{"compound": "La6 O2 Sn3", "space_group": "I4/mmm, #139", "method": "HSE", "DOS within ~0.4 eV of E_F [states/eV per atom]": 0.399}
{"compound": "Cd1 Cr2 O6 V1", "space_group": "R3, #146", "system": "+2% uniaxial strain along [11-20]", "method": "r²SCAN", "remark": "doubtful: the cells may differ in a second way, such as a distortion that only some of them made, so their differences needn't come from the stated change", "average distance from each atom to its closest neighbor [Å]": 1.951, "min. O–1NN distance [Å]": 1.832}
{"compound": "C7H6IN3O4S2", "space_group": "P1, #1", "method": "SevenNet-l3i5+D3(BJ) (machine-learned potential)", "volume per atom [Å3/atom]": 12}
{"compound": "Au1 Cs3 K2 P2", "space_group": "R-3m, #166", "method": "GGA-PBEsol", "remark": "doubtful", "directionally averaged hole effective mass (harmonic mean) [m₀]": 0.989}
{"compound": "Ge1 O5 Sc2", "space_group": "C2/c, #15", "system": "+1% uniaxial strain along [010]", "measured": "unstrained Ge1 O5 Sc2 (C2/c): volume = 12.69 Å³/atom (diffraction)", "method": "PET-OMat-S (machine-learned potential)", "volume per atom [Å3/atom]": 13}
{"compound": "MgVF6", "space_group": "C2/m", "system": "+1% biaxial strain in the (100) plane", "method": "r2SCAN+D3(BJ)", "computed band gap [eV]": 0.7}
{"compound": "C2 Hf3 O2 Sc1", "space_group": "P3m1, #156", "method": "RPA@r2SCAN", "E_form [eV/atom]": -1.9}
{"compound": "orthorhombic WP2", "system": "+3.6% shear strain between [100] and [001]", "method": "AM05", "DOS within ~0.2 eV of E_F [states/eV per atom]": 0.181}
{"compound": "Pt1 Ru9", "space_group": "P-6m2, #187", "method": "PET-OMat-S (machine-learned potential)", "lowest optical phonon frequency at Γ (imaginary shown as negative) [cm^-1]": 46.95}
{"compound": "wadsleyite (Mg2SiO4)", "system": "+1.2% biaxial strain in the (001) plane", "method": "r²SCAN", "effective mass of electrons [m₀]": 0.40}
{"compound": "Ga1 In7 Se5 Te3", "space_group": "P3m1, #156", "method": "r2SCAN+D3(BJ)", "directionally averaged hole effective mass (harmonic mean) [m₀]": 0.192}
{"compound": "As1 Bi1 K6", "space_group": "P-6m2, #187", "method": "r²SCAN", "remark": "doubtful", "directionally averaged hole effective mass (harmonic mean) [m₀]": 1.277}